Cs2TeI6 [Fm-3m], -1% uniaxial strain along [111] by TASK => calculated band gap 1.82 eV; vs lab value: unstrained Cs2TeI6 (Fm-3m): band gap = 1.5 eV (powder, 300 K, UV-vis absorption)
AlB3N3P [Cm, #8], uniaxially strained by -1.5% along [001], zero transverse strain by DFT-LDA => DOS near EF (about ±0.4 eV) 0.100 states/eV per atom, energy difference ΔE with respect to the unstrained lattice -18.37 meV/atom, σ_uniaxial (tensile > 0) 1.843 GPa
Cd2Zn3O5 [Imm2] by DFT (PBEsol) => average volume per atom 13.4 Å^3/atom
Ti3GeO8 [Cmmm, #65] by DFT (PBEsol) => lowest ω_opt(Γ) (< 0 if imaginary) -115.8 cm^-1
MoLiS2 [R-3m, #166] by DFT (PBEsol) => DOS near EF (about ±0.2 eV) 0.570 states/eV per atom, average Fermi velocity 3.842 10⁵ m/s
MoSSe [P-6m2, #187], uniaxial strain ε = -1% along [0001] by SevenNet-l3i5+D3(BJ) (machine-learned potential) => lowest ω_opt(Γ) (< 0 if imaginary) 18.84 cm^-1
ordered CuIn0.5Al0.5O2 [P-3m1, #164], +2% equibiaxial strain in (10-10) by r2SCAN+D3(BJ) => lowest ω_opt(Γ) (< 0 if imaginary) 58.44 cm^-1
Cu2NF [P-4m2, #115], under an applied pressure of 15 GPa by r2SCAN meta-GGA => average volume per atom 10.4 Å^3/atom
B2 TiCu by DFT (PBE) => calculated band gap 0.00 eV
ordered W0.5Mo0.5O3 [P21/m, #11], +2.25% (001) biaxial strain, out-of-plane dimension fixed by rev-vdW-DF2 => mh* (harmonic average over directions) 1.826 m_e, energy difference ΔE with respect to the unstrained lattice 11.32 meV/atom, average of the two in-plane principal stresses (tension taken as positive) 6.271 GPa
Sn3Ag2Au3Pt4 [P-3m1, #164] by DFT-LDA => DOS near EF (about ±0.4 eV) 0.406 states/eV per atom
ordered W0.5Mo0.5SeTe [P-6m2, #187], -2.25% equibiaxial strain in (0001) by SevenNet-0+D3(BJ) (machine-learned potential) => energy difference ΔE with respect to the unstrained lattice 13.12 meV/atom, average of the two in-plane principal stresses (tension taken as positive) -4.317 GPa